First-principles data

compound & symmetry & system & theory & remark & result & experiment \\
\hline
Sr2GeSe2S2 & Ama2 & - & full matrix elements in PBEsol, on HSE06's bands & - & μ_n computed using full matrix elements 38 cm²/(V s); mobility of holes computed using the full matrix elements 9 cm²/(V s) & - \\
Cu2MnS3 & Fdd2, No. 43 & - & time-dependent r²SCAN & - & TDDFT principal electron energy-loss peak position 20.4 eV & - \\
BiScO4 & P2/c & - & a calculation of effective masses (r²SCAN on HSE06's structure, without spin-orbit coupling) & - & energy separation between the CBM and the opposite-spin conduction band edge 0.00 eV; CB to CB+1 separation ΔE at the CBM k-point 1.63 eV; minimum energy spacing between the highest and second-highest valence bands near the band edge 0.00 eV; smallest principal effective mass of holes 2.08 m0; maximum eigenvalue of the hole effective-mass tensor 4.65 m0; energy separation between the VBM and the opposite-spin valence band edge 0.00 eV & - \\
zircon-type ScVO4 & I41/amd, No. 141 & - & r2SCAN & - & wavenumber of the strongest IR band 788 1/cm; I_IR of the most intense line 3379 km/mol per formula unit; volume-normalised total infrared band strength 105.41 km/mol per Å³; strongest IR peak intensity normalized to the sum of all IR intensities 46 %; highest zone-centre vibrational wavenumber excluding the longitudinal-optical (LO) shift 938 1/cm & highest zone-centre phonon = 914.2 cm⁻¹ (powder, Raman) \\
Ti2Al3 & P4/m, No. 83 & - & r2SCAN & - & shear modulus G 87 GPa; Young's modulus 209 GPa & - \\
ZrSiO4 & I41/amd & - & PBE0, of the electrons alone, at long wavelengths & - & index of refraction 1.915; optical birefringence 0.056 & refractive index = 1.923 (zircon, at 589.3 nm, 293 K), size of the birefringence = 0.055 (zircon, at 589 nm) \\
Sc8C3OS4 & R-3m, No. 166 & wavelength: 633, thickness: 10 & PBEsol & - & lowest plasma energy E_p over electric-field directions 3.52 eV; second-highest principal plasma energy divided by the highest 1; energy width ΔE of the transparent range above the lowest plasmon resonance 0.07 eV; optical reflectance for 633 nm light 36 %; −Re(ε)/Im(ε) at a wavelength of 633 nm 0.00; L* value 66 & - \\
NaHgIn4 & Cmmm, No. 65 & - & r2SCAN & - & ρ_calc 7.43 g/cm3; E_hull (compound itself excluded from the hull) 28 meV atom⁻¹; crystal binding energy relative to isolated atoms 1.97 eV per atom; total DOS at the Fermi energy 0.36 per eV per atom & - \\
Li8In3 & R-3m & - & r²SCAN+rVV10, for the best-conducting or the mean polarisation & - & lowest plasmon resonance energy (max-conductivity or avg. polarization) 2.50 eV & - \\
HfTiSb & I4/mmm, No. 139 & - & r2SCAN & - & magnetic moment per atom 0.00 μ_B/atom & - \\
In4SnSe8 & R3m, No. 160 & - & HSEsol & - & formation energy from the elements -0.57 eV per atom & - \\
CaCu5-type SrCu5 & - & - & r2SCAN & - & formation energy from the elements -0.05 eV per atom & - \\
YNi4In6 & I-42m, No. 121 & - & r2SCAN & - & ρ_calc 8.04 g/cm3; E_hull (compound itself excluded from the hull) -4 meV atom⁻¹; crystal binding energy relative to isolated atoms 3.72 eV per atom; total DOS at the Fermi energy 0.28 per eV per atom & - \\
tetragonal CuCr2O4 & I41/amd, No. 141 & - & r²SCAN+U & without scattering by spins & average κ_L at room temperature without isotope scattering (r2SCAN+U, phonon BTE) 7.12 W/m-K & - \\
Cr3Se8 & R-3, No. 148 & - & r2SCAN & - & magnetic moment per atom 0.73 μ_B/atom & - \\
Ti3ZnO & Cmcm, No. 63 & (131) facet & r2SCAN & - & surface energy γ 2.04 J/m^2 & - \\